First-principles data

Sr₂Ag₆AlGa₃ (P6̄m2, No. 187) by MACE-MPA-0 (machine-learned potential) => Voigt–Reuss–Hill shear modulus 22.51 GPa, polycrystalline Young's modulus (Hill) 59.06 GPa, largest normal-mode wavenumber at the simulation cell's Brillouin-zone center 245.2 cm-1, mixing energy relative to SrAg₃Ga₂ and SrAg₃Al₂ in the P6/mmm structure -0.937 meV per atom, Hill-averaged Poisson ratio 0.312, vL (polycrystal) 3.485 km/s
AuAg (P6̄m2, No. 187) by DFT-PBEsol => mean atomic volume 16.8 A^3/atom
Hf₄RhAu (P4/mmm, No. 123) by PET-MAD-S 1.6 (machine-learned potential) => E_form -0.54 eV atom⁻¹
cubic double perovskite Ba₂ZnWO₆ by DFT-PBEsol => Voigt–Reuss–Hill shear modulus 62.70 GPa, polycrystalline Young's modulus (Hill) 164.2 GPa, elastic tensor component C11 197.7 GPa, elastic tensor component C12 116.1 GPa, elastic tensor component C44 83.67 GPa
SnPb₅SiC (I4̄, No. 82) by AM05 (remark: doubtful: it includes the strain energy of another functional's geometry) => E_form 0.69 eV atom⁻¹
Pb₅SSe₂Te₂ (I4mm, No. 107) by DFT-PBEsol => hole effective mass mh* harmonically averaged over directions 0.160 mₑ
Ti₂PtAl₃ (Cmmm, No. 65) by PBEsol+DMFT => maximum dynamically screened moment of a d shell in the paramagnetic state 0.278 μ_B, highest instantaneous on-site magnetic moment of the d electrons 1.647 μ_B, quasiparticle mass enhancement 1/Z 1.248
LaNi₂P₂ (I4/mmm, No. 139), under 2.5 GPa pressure by DFT (r2SCAN) => electron-phonon resistivity at 300 K 26.9 μΩ·cm; vs observed: LaNi2P2 (I4/mmm) at ambient pressure: resistivity = 152 μΩ cm (polycrystal, 300 K, four-probe ac)
CrB-type VB (Cmcm, No. 63), -2.4% strain applied along the [010] axis by LAK => DOS within ~0.2 eV of EF 0.279 states/eV per atom, ⟨vF⟩ 3.973 10⁵ m/s, energy relative to the unstrained structure 11.61 meV per atom, axial stress under uniaxial loading (tensile positive) -16.76 GPa
CaN2Cl2 (C2/m), +1.6% biaxial strain in the (001) plane by HSE06+D3 => calculated Eg 7.17 eV
Rb₄HCl₂Br (P2/m, No. 10), +1% strain applied along the [100] axis by DFT (r2SCAN) => mean atomic volume 36.3 A^3/atom
Ag3PO4 (P-3m1) by DFT (r2SCAN) => mean atomic volume 13.8 A^3/atom; vs observed: Ag3PO4 (P-43n): volume = 13.68 Å³/atom (diffraction)
GeSiO₄ (Cc, No. 9) by r2SCAN+D3(BJ) => E_form -2.37 eV atom⁻¹
ZnSnSSe (R-3m) by PET-MAD-S 1.6 (machine-learned potential) => E_form -0.49 eV atom⁻¹
GaAlSe2 (P-6m2) by PET-OMAD-S+D3(BJ) (machine-learned potential) => mean atomic volume 23.1 A^3/atom
Ba₂CN₂O (R3̄m, No. 166) by DFT (r2SCAN) => electron band mass 0.88 mₑ
Ca₂AuO₂Br (R3̄m, No. 166), -4.5% (0001) biaxial strain by AM05 => mean atomic volume 18.5 A^3/atom
In₄GaAsSb₄ (R3m, No. 160), under 1.5 GPa pressure by DFT-PBEsol => DOS within ~0.2 eV of EF 0.046 states/eV per atom
SrAg₆F₈ (R3̄, No. 148), -3% strain applied along the [11̄00] axis by hybrid DFT (HSE06) => calculated min. direct gap 2.403 eV
ZnPSe₂S (P1̄, No. 2) by HSE06+D3(BJ) => calculated min. direct gap 2.888 eV
AgAuBr2Cl2 (P-1), -4.5% biaxial strain in the (001) plane by PET-MAD-S 1.6+D3(BJ) (machine-learned potential) => lowest optical phonon frequency at Γ (imaginary shown as negative) 28.60 cm-1
NbRuO₄ (Cmmm, No. 65) by DFT-PBEsol (remark: without LO-TO splitting) => maximum zone-center phonon frequency (no LO-TO splitting) 688 cm-1
Ba₂Nb₂O₇ (C2/m, No. 12), +3% strain applied along the [010] axis by r2SCAN+D3(BJ) => static dielectric constant κ 8.0
Zr₂VC₃ (I4/mmm, No. 139) by DFT-PBEsol => E_form -0.63 eV atom⁻¹
La₄Zr (R3̄m, No. 166), under 2 GPa pressure by HISS => mean atomic volume 33.1 A^3/atom
CMn2 (P-3m1) by hybrid DFT (HSE06) => mean atomic volume 11.1 A^3/atom
SrCdCu₄O₆ (Pmm2, No. 25) by PBEsol+D3(BJ) (remark: doubtful: it includes the strain energy of another functional's geometry) => E_form -1.05 eV atom⁻¹
In₅P₄Sb (Cm, No. 8) by DFT (r2SCAN) => E_form -0.32 eV atom⁻¹
RbAlF₄ (P4/mmm, No. 123) by hybrid DFT (HSE06) => calculated Eg 9.29 eV
MoSeTe (P3̄m1, No. 164) by DFT (LDA) => DOS within ~0.2 eV of EF 0.483 states/eV per atom
Sc3In3GaN7 (R3m) by DFT (r2SCAN) => lattice parameter a 3.208 Å, lattice parameter c 54.80 Å, density 6.601 g/cm³, avg. NN distance rNN 2.249 Å
H₂Mg₂O₃ (P3̄m1, No. 164) by AFQMC => cohesion energy 4.507 eV atom⁻¹